1. B20 NiSi in P2_13: DFT (LDA) (remark: doubtful: it includes the strain energy of another functional's geometry) formation energy -0.49 eV/atom [measured: NiSi (Pnma): formation enthalpy -89.6 kJ/mol (298 K)]
2. RuCoPtSi6 in Imm2: DFT-PBEsol density of states within about 0.2 eV of the Fermi level 0.372 states/eV per atom
3. YCl3 in P63/m, at 3 GPa: DFT-r2SCAN volume 22.4 Å³/atom [measured: YCl3 (C2/m) at ambient pressure: volume 31.05 Å³/atom (diffraction)]
4. rutile GeO2 in P42/mnm: PBE0@PBE calculated smallest direct gap 4.165 eV [measured: band gap 4.68 eV (rutile, 10 K, optical absorption)]
5. Pt4GeSi3 in Pm: DFT-PBEsol volume 15.3 Å³/atom
6. Ta3VO8 in P2/m, +1% biaxial strain in the (001) plane: CHGNet 0.3.0 (machine-learned potential) energy relative to the unstrained cell 0.885 meV/atom, mean in-plane stress, positive in tension 0.998 GPa
7. La2I3Br3 in P-6: PET-MAD-S 1.6 (machine-learned potential) (remark: without LO-TO splitting) highest zone-center phonon 148 cm-1
8. CoGe in P-3m1: DFT-PBE density of states within about 0.2 eV of the Fermi level 0.818 states/eV per atom, spin polarisation near the Fermi level -44.37 %, largest spin moment on one atom 1.872 μB
9. BiSb3Se4Te2, sheet, +1.6% biaxial strain in its plane: HSE06@PBE electron affinity 4.77 eV
10. MoReS4, 2D sheet, -3% biaxial strain in its plane: MACE-MPA-0 (machine-learned potential) energy relative to the unstrained cell 35.53 meV/atom, mean in-plane stress, positive in tension -6.520 N/m
11. K2NiF4-type Ba2RuO4, +2% uniaxial strain along [100], other dimensions held: DFT-PBE density of states within about 0.2 eV of the Fermi level 0.602 states/eV per atom, energy relative to the unstrained cell 3.201 meV/atom, uniaxial stress, positive in tension 3.191 GPa
12. SnGeSe2 in R-3m, -0.5% biaxial strain in the (0001) plane: DFT-PBE energy relative to the unstrained cell 0.355 meV/atom, mean in-plane stress, positive in tension -0.449 GPa
13. BaCu2O2 in I4_1/amd: DFT-PBE volume 17.2 Å³/atom [measured: volume 16.48 Å³/atom (diffraction)]
14. TiMo2ReTe8 in P-6m2: DFT-r2SCAN density of states within about 0.4 eV of the Fermi level 0.331 states/eV per atom
15. MgZn2O3 in Imm2, +1.2% uniaxial strain along [001]: DFT-PBEsol calculated smallest direct gap 1.377 eV [measured: MgZn2O3 (alloy, P63mc): band gap 3.99 eV (film, optical transmission)]
16. Sr2Ti2Ir4Ga in C2/m: DFT-PBE density 9.482 g/cm³, mean distance to the nearest neighbour 2.634 Å, lattice constant a 11.85 Å, lattice constant b 4.120 Å, lattice constant c 9.892 Å, β of the conventional cell 126.4 °
17. Ni3Sn2Bi2 in C2/m, -0.75% biaxial strain in the (001) plane: PET-OMat-S (machine-learned potential) energy relative to the unstrained cell 0.786 meV/atom, mean in-plane stress, positive in tension -0.866 GPa
18. Li8HfO6 in R-3: HSE06@PBE calculated band gap 7.33 eV
19. In2O3 in Pbcn: HSE06@PBE calculated band gap 2.40 eV [measured: In2O3 (cubic bixbyite, Ia-3): band gap 2.9 eV]
20. In6P3As2Sb in P3m1, -0.5% biaxial strain in the (0001) plane: GFN1-xTB (tight binding) volume 28.0 Å³/atom
21. Ge in I4/mmm: DFT (LDA) density 5.105 g/cm³, mean distance to the nearest neighbour 2.427 Å, lattice constant a 6.887 Å, lattice constant c 3.985 Å, mean distance from the Ge site to its 4 nearest neighbours 2.445 Å [measured: Ge (Fd-3m): density 5.323 g/cm³ (at STP)]
22. SiSn2GeO8 in Cmm2: DFT-PBE hole mass (harmonic mean over directions) 1.562 m_e
23. Sn3ZnS2Se2 in I4/mmm: DFT-PBE density 5.462 g/cm³, mean distance to the nearest neighbour 2.774 Å, lattice constant a 5.825 Å, lattice constant c 11.54 Å, mean distance from the Sn site to its 6 nearest neighbours 2.943 Å
24. Ag6O2ClBr in P4/mmm: PBE+D3(BJ) volume 18.1 Å³/atom
25. Sc2BN3 in P3m1: PET-OMat-S (machine-learned potential) lowest optical phonon at the zone centre (negative if imaginary) -307.8 cm⁻¹
26. ScVC2 in P6_3/mmc: DFT-PBE largest spin moment on one atom 0.000 μB
27. Mg2LaTaO6 in C2/m: DFT-PBE electron effective mass 0.58 m_e
28. wurtzite AlSb, -2.4% biaxial strain in the (11-20) plane: DFT-PBE (remark: without LO-TO splitting) highest zone-center phonon 327 cm-1 [measured: unstrained AlSb (F-43m): highest zone-centre phonon 319 cm⁻¹ (infrared reststrahlen reflectivity)]
29. Zr2SeTe3 in P3m1, +1% biaxial strain in the (0001) plane: DFT (LDA) calculated band gap 0.00 eV
30. Ta3Al5 in Pmmm: DFT-r2SCAN volume 16.1 Å³/atom
31. Ga2AlP3 in Cm: MS2 calculated band gap 1.92 eV
32. MgZn4O5 in Cm, -2.4% biaxial strain in the (100) plane: rigid-ion Morse (force field) energy relative to the unstrained cell 7.245 meV/atom, mean in-plane stress, positive in tension -4.080 GPa